Calculations on AuIn2 [I4/mcm] with r²SCAN+SOC yield a volume per atom of 22.1 Å^3/atom. Experimentally, AuIn2 (Fm-3m) has a volume of 22.91 Å³/atom (diffraction).
With r²SCAN-L, we obtain for Ti$_2$WAl [Fm$\bar{3}$m] a volume per atom of 15.9 Å^3/atom.
Calculations on NbNi2 [Immm] (+2.4% biaxial strain in the (001) plane) with r²SCAN+rVV10 yield a volume per atom of 13.1 Å^3/atom.
With GGA-PBEsol, we obtain for NaLiAg2HfS4 [P-42m] (-1% biaxial strain in the (001) plane) a volume per atom of 23.7 Å^3/atom.
With HSE, we obtain for Mg$_2$NiPd [Fm$\bar{3}$m] a volume per atom of 14.9 Å^3/atom.
With EAM (force field), we obtain for W$_8$Pd [I4/mmm] a volume per atom of 16.1 Å^3/atom.
Calculations on ordered MoGe$_{0.5}$Si$_{1.5}$ [Amm2] with GGA-PBEsol yield a volume per atom of 13.7 Å^3/atom.
Calculations on Ba$_2$WO$_5$ [Pnma] (+2% uniaxial strain along [001]) with PET-MAD-S 1.6 (machine-learned potential) yield a volume per atom of 15.5 Å^3/atom.
Calculations on ordered MgS$_{0.25}$Se$_{0.75}$ [Pm$\bar{3}$m] (+0.8% uniaxial strain along [110]) with GGA-PBEsol yield a volume per atom of 19.6 Å^3/atom.
With MACE-MPA-0 (machine-learned potential), we obtain for ordered Ba$_{0.5}$Sr$_{1.5}$MgSbAs [Cm] a volume per atom of 32.8 Å^3/atom.
Calculations on SrGeF [R$\bar{3}$m] with GGA-PBEsol yield a volume per atom of 20.4 Å^3/atom.
Calculations on T-YNbO$_4$ with r²SCAN yield a volume per atom of 12.4 Å^3/atom. In the lab, YNbO4 (C2/c) shows a volume of 12.22 Å³/atom (diffraction).
With DFT-LDA, we obtain for Mg$_3$Hg$_3$S$_4$Te$_2$ [P3m1] a volume per atom of 26.7 Å^3/atom.
Calculations on ZnS [P3m1] (+1% biaxial strain in the (10-10) plane) with r²SCAN yield a volume per atom of 19.8 Å^3/atom. When unstrained ZnS (8-layer polytype, P63mc) is measured, the volume is 19.71 Å³/atom (diffraction).
Calculations on K2NaN9 [C2/m] with GGA-PBEsol yield a volume per atom of 18.1 Å^3/atom.
With r²SCAN, we obtain for chalcopyrite ZnGeAs$_2$ (+2.4% biaxial strain in the (001) plane) a volume per atom of 23.1 Å^3/atom. Measurements on unstrained ZnGeAs2 (I-42d) find a volume of 22.40 Å³/atom (diffraction).
Calculations on Cs$_2$NaInH$_6$ [Fm$\bar{3}$m] with MS-PBEl yield a volume per atom of 18.3 Å^3/atom.
Calculations on ordered Zr$_{0.5}$Ti$_{0.5}$Zn$_2$ [F$\bar{4}$3m] with DFT-LDA yield a volume per atom of 14.8 Å^3/atom.
With MACE-MPA-0 (machine-learned potential), we obtain for ordered Cd$_{0.25}$Zn$_{0.75}$S$_{0.75}$Te$_{0.25}$ [P3m1] (at 0.5 GPa) a volume per atom of 23.8 Å^3/atom.
Calculations on delta-HfN with GGA-PBEsol yield a volume per atom of 11.3 Å^3/atom. Experimentally, it has a volume of 11.53 Å³/atom (diffraction).
With MACE-MPA-0 (machine-learned potential), we obtain for ordered Hg$_{0.25}$Cd$_{0.75}$S$_{0.5}$Te$_{0.5}$ [P3m1] a volume per atom of 31.6 Å^3/atom.
Calculations on CsZnSbBrCl5 [P1] with r²SCAN yield a volume per atom of 34.4 Å^3/atom.
With rigid-ion Morse (force field), we obtain for Ni$_2$SiO$_4$ spinel (+1.5% biaxial strain in the (111) plane) a volume per atom of 9.7 Å^3/atom. When unstrained Ni2SiO4 (Fd-3m) is measured, the volume is 9.30 Å³/atom (296 K, diffraction).
With r²SCAN+rVV10, we obtain for Ru2Co [P-62m] a volume per atom of 12.3 Å^3/atom.